[HSE06 hybrid DFT] zinc silicate-II: average volume per atom = 11.4 A^3/atom; vs observed: Zn2SiO4 (R-3): volume 12.52 Å³/atom (diffraction)
[r2SCAN meta-GGA] Pt2RhCu5 (I4/mmm): electrical resistivity at 300 K = 10.8 μΩ-cm
[SevenNet-l3i5 (machine-learned potential)] tetragonal AgIn3As2Se2 (P-4m2, tetragonal): elastic constant C44 = 20.71 GPa, Poisson's ratio (Voigt–Reuss–Hill average) = 0.340, vL (polycrystal) = 3.639 km/s, polycrystalline transverse sound velocity = 1.794 km/s, Debye temperature derived from elastic moduli = 194.4 K
[PET-OMAD-S+D3(BJ) (machine-learned potential)] CdI2-type hafnium disulfide: direction-averaged lattice contribution to the thermal conductivity at 300 K = 12.28 W/mK, lattice thermal conductivity perpendicular to the c axis at 300 K = 16.50 W/mK, c-axis component of the lattice thermal conductivity tensor at 300 K = 3.844 W/mK, κl,avg (300 K, no isotope scattering) = 12.39 W/mK